DFT results

| Crystal | Space group | observed | Theory | Atomic volume [Å3/atom] |
|---|---|---|---|---|
| La₂SnSe₃ | P4̄m2 | - | hybrid DFT (HSE06) | 27.0 |
| NaFeSiF₇ | Imma | - | DFT (r2SCAN) | 13.4 |
| Cs2H2S3O11 | C2 | - | r2SCAN+rVV10 | 16.4 |
| Cs₃Zn₈Sb₄As₄ | P4/mmm | - | r2SCAN+rVV10 | 28.3 |
| Li₆AsSeI | P6₃mc | - | DFT (r2SCAN) | 20.4 |
| Mo₄CoSiB₂ | I4/mcm | - | DFT (r2SCAN) | 11.9 |
| ilmenite-type lithium metatantalate | - | LiTaO3 (R3c): volume = 10.57 Å³/atom (293 K, diffraction) | DFT (r2SCAN) | 11.2 |
| TiFe₂C | P4/nmm | - | r2SCAN+rVV10 | 11.2 |